| Formula | Symmetry | Case | measured | Theory | a-axis lattice constant [Å] | b lattice parameter [Å] | Unit-cell edge length c [Å] | Theoretical density [g/cm³] | Nearest-neighbor distance averaged over all atoms [Å] | Shortest Ag nearest-neighbour distance [Å] |
|---|---|---|---|---|---|---|---|---|---|---|
| β-Ag2Te | P21/c | -1.5% (010) biaxial strain | Ag2Te (monoclinic beta phase, P21/c): a = 8.162, b = 4.467, c = 8.973 Å (P21/c setting, on the paper's own axes); unstrained Ag2Te (hessite, P21/c): density = 8.5 g/cm³ | DFT (PBEsol) | 7.715 | 4.485 | 8.849 | 8.818 | 2.790 | 2.785 |